Calculated properties

BiTeF (No. 156); r2SCAN+D3(BJ); hole mass (harmonic mean over directions): 0.475 m_e
1T-tin diselenide, external pressure of 2 GPa; PET-MAD-S 1.6+D3(BJ) (machine-learned potential); mean lattice thermal conductivity at 300 K: 6.090 W/(m K); lattice thermal conductivity across the c axis at 300 K: 8.001 W/(m K); lattice thermal conductivity along the c axis at 300 K: 2.267 W/(m K); mean lattice thermal conductivity at 300 K with a single isotope of each element: 6.216 W/(m K) [observed: SnSe2 (P-3m1) at ambient pressure: thermal conductivity 6.9 W/(m K) (single crystal, in the basal plane, 300 K, laser flash), thermal conductivity 0.9 W/(m K) (single crystal, along c, 300 K, laser flash)]
Al5As2P3 (R3m), +1.5% biaxial strain in the (0001) plane; r2SCAN meta-GGA; energy relative to the unstrained cell: 5.574 meV/atom; mean in-plane stress, positive in tension: 2.715 GPa
CsLi2Au3Br6 (No. 12); MS-B86bl (remark: doubtful: it includes the strain energy of another functional's geometry); energy of formation: -0.80 eV per atom
Ca4TeSeF4 (Cmmm), +3% biaxial strain in the (001) plane; PET-OMAD-S (machine-learned potential); energy relative to the unstrained cell: 8.168 meV/atom; mean in-plane stress, positive in tension: 2.317 GPa
Ga2AlAsSb2 (No. 156); DFT (PBEsol); density of states within about 0.2 eV of the Fermi level: 0.038 states/eV per atom
CuAl4Si (No. 166), lattice fixed to that of PtAl4Si; DFT (PBEsol); resistivity times mean free path, ρλ (along c): 17.64 10⁻¹⁶ Ω m²
Ni2PdO4 (No. 65); r2SCAN+rVV10; energy of formation: -0.91 eV per atom
NbMn4Mg (F-43m); DFT (PBEsol); net moment: 0.25 μB per atom
CdSnSb2 (I-42d); r2SCAN meta-GGA; lattice constant a: 6.567 Å; lattice constant c: 12.98 Å; density: 5.634 g/cm³; mean distance to the nearest neighbour: 2.830 Å; mean distance from Sn to its 4 nearest neighbours: 2.837 Å
RaMg2S2O (No. 71); DFT-LDA; computed band gap: 2.00 eV
Sc2ZnAl (No. 123), +3% (110) biaxial strain, out-of-plane dimension fixed; HSEsol; computed band gap: 0.00 eV
LaZn2P2 (I4/mmm); MS-B86bl; volume: 18.7 Å³ per atom
Nb3W5 (Im-3m); r2SCAN meta-GGA; bulk modulus: 263 GPa
In2B4As3Sb3 (No. 156); DFT-LDA; volume: 19.8 Å³ per atom
1T-tantalum disulfide (No. 164), under uniaxial strain of +2.4% in the [11-20] direction; rVV10 (remark: without LO-TO splitting); top optical phonon: 356 cm⁻¹ [observed: unstrained TaS2 (2H, P63/mmc): highest zone-centre phonon 400 cm⁻¹ (Raman spectroscopy)]